Calculated properties

formula, symmetry, case, theory, remark, result, measured
Pb3S2Se, "I4/mmm, #139", -, LDA, -, formation enthalpy -0.57 eV/atom, -
NiPtFe2, "P2/m, #10", -, PBE, -, total magnetic moment per atom 1.60 μB/atom, -
Zn3SSe2, "I-4m2, #119", -, revPBE+D3(BJ), -, formation enthalpy -0.60 eV/atom, -
CoLi2Cl4, "Cmmm, #65", +1% uniaxial strain along [010], PBEsol, -, length of lattice vector a 7.190 Å; b-axis lattice constant 10.15 Å; cell parameter along the c axis 3.452 Å; density 2.830 g/cm3; average nearest-neighbor distance 2.430 Å; smallest first-neighbour distance of cobalt 2.394 Å, "CoLi2Cl4 (low temperature orthorhombic, Cmmm): a = 7.139, b = 10.19, c = 3.594 Å (3.5 K, neutron powder diffraction, on the paper's own axes)"
2H-WSe2, "P6_3/mmc, #194", -1.2% biaxial strain in the (0001) plane, PBE+D3(BJ), -, energy difference ΔE with respect to the unstrained lattice 4.281 meV/atom; mean in-plane normal stress in the tension-positive convention -2.938 GPa, -
CuCo, "P6_3/mmc, #194", -, MACE-MPA-0 (machine-learned potential), -, volume per atom 11.4 Å³/atom, -
Zn3MgS3Se, "R3m, #160", +0.5% uniaxial strain along [1-100], PET-OMAD-S (machine-learned potential), -, volume per atom 20.8 Å³/atom, -
CrMo2Ta3N6, "P3m1, #156", +0.5% biaxial strain in the (0001) plane, PBE, -, DOS within ~0.4 eV of EF 0.444 states/eV per atom, -
LuY2N3, P-3m1, -, PBEsol, -, formation enthalpy -1.94 eV/atom, -
α-quartz SiO2, "P3_221, #154", -, MACE-MPA-0 (machine-learned potential), -, volume per atom 13.4 Å³/atom, volume = 12.56 Å³/atom (diffraction)
ordered Mg0.2Hg0.8S, "I-4m2, #119", -, PBEsol, doubtful: the gap is so narrow that the bands may be crossed or inverted, calculated Eg (direct) 0.032 eV, -
HfSc2SrO6, "R32, #155", at 12 GPa, PET-MAD-S 1.6 (machine-learned potential), -, volume per atom 11.7 Å³/atom, -